{"formula": "In3GaP4", "sg": "Cm", "case": "+1% biaxial strain in the (100) plane", "xc": "PET-MAD-S 1.6 (machine-learned potential)", "strain energy per atom [meV/atom]": 2.290, "mean in-plane stress (negative in compression) [GPa]": 1.461}
{"formula": "MnHfSi", "sg": "No. 194", "xc": "MACE-MPA-0 (machine-learned potential)", "volume [A^3/atom]": 15.4}
{"formula": "Li2FeTe2", "sg": "No. 115", "case": "+0.5% isotropic strain within the (001) plane", "xc": "LDA", "remark": "not the ground state", "net magnetic moment μ [Bohr magnetons per atom]": 0.80}
{"formula": "NaYBi6", "sg": "No. 123", "case": "-1% isotropic strain within the (001) plane", "xc": "PBEsol", "electronic density of states near the Fermi level (within about 0.2 eV) [states/eV per atom]": 0.480, "mean in-plane stress (negative in compression) [GPa]": -0.410}
{"formula": "In7As3Sb4", "sg": "Cm", "xc": "PBEsol", "volume [A^3/atom]": 31.7}
{"formula": "KLiTe", "sg": "No. 129", "case": "+3% biaxial strain in (001), no Poisson relaxation", "xc": "PBEsol", "remark": "without LO-TO splitting", "highest optical phonon frequency at Γ [cm^-1]": 314}
{"formula": "TiBiMn2O6", "sg": "No. 146", "xc": "WC", "remark": "doubtful: it includes the strain energy of another functional's geometry", "E_f [eV per atom]": -1.90}
{"formula": "TlInAsCl", "sg": "No. 69", "xc": "PBE", "E_f [eV per atom]": -0.37}
{"formula": "GeSiC2", "sg": "No. 156", "case": "+2.4% isotropic strain within the (11-20) plane", "xc": "PBEsol", "mean in-plane stress (negative in compression) [GPa]": 11.33}
{"formula": "Ga2AlP3", "sg": "No. 156", "xc": "PBE+D4", "volume [A^3/atom]": 20.1}
{"formula": "SrCaSn2O6", "sg": "No. 225", "case": "under 5 GPa pressure", "xc": "r2SCAN", "volume [A^3/atom]": 12.9}
{"formula": "La2FeAlO6", "sg": "P4/mmm", "case": "at 12 GPa", "xc": "LDA", "electronic density of states near the Fermi level (within about 0.2 eV) [states/eV per atom]": 0.244, "degree of spin polarisation around EF [%]": -56.74}
{"formula": "PbCdSSe", "sg": "P63mc", "xc": "r2SCAN", "electron effective mass [m_0]": 0.31}
{"formula": "cubic CaRuO3", "sg": "Pm-3m", "xc": "PBEsol", "remark": "doubtful", "net magnetic moment μ [Bohr magnetons per atom]": 0.29}
{"formula": "Ga4PAs2Sb", "sg": "No. 38", "xc": "PBEsol", "volume [A^3/atom]": 23.5}
{"formula": "InGa5P3As3", "sg": "No. 6", "case": "uniaxially strained by -1.5% along [100]", "xc": "PBEsol", "maximum distance from Ga to its first-shell neighbors [angstrom]": 2.459, "strain averaged over the two transverse directions [%]": 0.365}
{"formula": "1T-tin(IV) selenide", "observed": "electron mass = 2.9 m_e (trigonal, density-of-states)", "xc": "r2SCAN+D3(BJ)", "electron effective mass [m_0]": 0.33}
{"formula": "Fe3Pt2Ni3", "sg": "P-4m2", "xc": "r2SCAN", "net magnetic moment μ [Bohr magnetons per atom]": 1.57}
{"formula": "In4C2Ge", "sg": "No. 160", "case": "under 4 GPa pressure", "xc": "LDA", "remark": "doubtful: the average over energy may be far from the value at the Fermi level itself, and can even change the other way", "electronic density of states near the Fermi level (within about 0.2 eV) [states/eV per atom]": 0.327}
{"formula": "RbMnPtF5", "sg": "Imma", "xc": "PBE+U", "E_f [eV per atom]": -2.41}
{"formula": "Sc5AlN6", "sg": "No. 12", "case": "+1% uniaxial deformation along [100], cell otherwise fixed", "xc": "PBE", "remark": "doubtful: the gap is so narrow that the bands may be inverted", "electron effective mass [m_0]": 0.26}
{"formula": "Cs2WTlF6", "sg": "No. 225", "xc": "PBEsol", "ρ [g/cc]": 6.208, "mean nearest-neighbour (NN) spacing [angstrom]": 2.352, "unit-cell parameter a [angstrom]": 9.366, "mean distance between the cesium site and the 12 closest atoms [angstrom]": 3.326}
{"formula": "rock-salt rubidium chloride", "case": "under 1.5 GPa pressure", "observed": "RbCl (Fm-3m) at ambient pressure: volume = 35.60 Å³/atom (diffraction)", "xc": "MS2", "volume [A^3/atom]": 33.5}
{"formula": "In5GaAs6", "sg": "No. 8", "xc": "HSE06", "calculated electronic band gap [eV]": 0.25}